First-principles data

## Ga4P3Sb [I-42m, No. 121]
HISS results
theoretical direct band gap: 1.921 eV

## Ag4Cl3Br [I-42m], -0.75% uniaxial strain along [001]
GFN1-xTB (tight binding) results
theoretical direct band gap: 2.642 eV

## Cs2K3NaH4F2 [C2, No. 5], +1% biaxial strain in the (001) plane
DD-PBE0 results
theoretical direct band gap: 6.180 eV

## aluminum nitride AlN [F-43m, No. 216], +1.2% shear strain between [001] and [110]
WC results
theoretical direct band gap: 4.096 eV
expt.: AlN (F-43m): smallest direct gap 5.93 eV (film, spectroscopic ellipsometry)

## barium strontium oxide Ba3Sr4O7 [Immm, No. 71], -3.6% uniaxial strain along [001], other dimensions held
r2SCAN+SOC results
theoretical direct band gap: 2.705 eV

## lanthanum lutetium yttrium oxide LaLuY2O6 [Pm, No. 6], +1% uniaxial strain along [100]
HSE06 results
theoretical direct band gap: 5.518 eV

## ZnTeO4 [P2/c], at 4 GPa
HSE06 results
theoretical direct band gap: 3.329 eV

## In6AlN7 [I-4m2]
r²SCAN results
theoretical direct band gap: 0.225 eV

## RbS3Br [R3m]
HSE06 results
theoretical direct band gap: 2.865 eV

## LaAlO3 [P21/m]
vdW-DF-C09 results
theoretical direct band gap: 4.286 eV
expt.: LaAlO3 (R-3c): band gap 5.6 eV (single crystal, optical measurement)

## calcium palladium fluoride CaPdF6 [Fm-3m, No. 225], +1% biaxial strain in the (111) plane
LC-ωPBE results
theoretical direct band gap: 10.18 eV

## cesium silver magnesium telluride CsAgMgTe2 [I-4m2, No. 119]
HSE06 results
theoretical direct band gap: 2.480 eV

## Mg5SeTe4 [I-4m2, No. 119], -1% biaxial strain in the (001) plane
TASK results
theoretical direct band gap: 4.204 eV

## GeSn2Te2Se [C2]
r2SCAN+SOC results
theoretical direct band gap: 0.159 eV

## BaPdH2 [R-3m]
HSE06 results
theoretical direct band gap: 1.583 eV

## Hf2N2S [P6_3/mmc, No. 194]
LDA results
theoretical direct band gap: 1.864 eV

## CaAlSbO [P63mc]
r²SCAN results
theoretical direct band gap: 1.797 eV

## MgTe [R3m]
B1WC results
theoretical direct band gap: 3.248 eV
expt.: MgTe (F-43m): band gap 3.67 eV (2 K)

## rubidium lithium magnesium telluride RbLiMgTe2 [I-4m2, No. 119]
revM11 results
theoretical direct band gap: 7.367 eV

## indium telluride In2Te5 [I4/m, No. 87], -4.5% biaxial strain in the (001) plane, other dimensions held
HSE06 results
theoretical direct band gap: 1.396 eV
strain energy: 17.77 meV atom⁻¹
mean biaxial stress (tension positive): -2.172 GPa

## Ge5HfN8 [R-3m, No. 166]
HSE06 results
theoretical direct band gap: 2.258 eV

## Cu2ZnSnS3Se [P1], +2% uniaxial strain along [010]
HSE06 results
theoretical direct band gap: 1.169 eV

## Mg4ZnCdS6 [C2/m], at 20 GPa
HSE06 results
theoretical direct band gap: 2.898 eV

## CuBS2 [I-42d], +3% uniaxial strain along [001]
HSE06 results
theoretical direct band gap: 3.021 eV
expt.: unstrained CuBS2 (I-42d): band gap 3.61 eV (powder, UV-Vis diffuse reflectance)

## Hg3Be3Se4Te2 [P3m1, No. 156]
r2SCANh results
theoretical direct band gap: 0.428 eV

## strontium aluminum telluride SrAl2Te4 [I422, No. 97], -2.25% biaxial strain in the (001) plane
rVV10 results
theoretical direct band gap: 1.262 eV

## ZnSiN2 [I-42d, No. 122]
HSE06 results
theoretical direct band gap: 4.783 eV

## strontium phosphide SrP4 [P2_1/c, No. 14]
r2SCAN+D4 results
theoretical direct band gap: 0.839 eV

## Mg2HgSTe2 [Imm2, No. 44]
LDA results
theoretical direct band gap: 1.021 eV

## rutile GeO2 [P4_2/mnm, No. 136], +3% shear strain between [001] and [100]
GLLB-SC results
theoretical direct band gap: 3.563 eV
expt.: unstrained GeO2 (rutile, P42/mnm): band gap 4.6 eV (single crystal, spectroscopic ellipsometry)

## MgCN2 [R-3m, No. 166]
OFR2 results
theoretical direct band gap: 4.704 eV

## HfZr2SiC4 [P3m1, No. 156], -0.75% biaxial strain in the (11-20) plane
r²SCAN results
theoretical direct band gap: 1.170 eV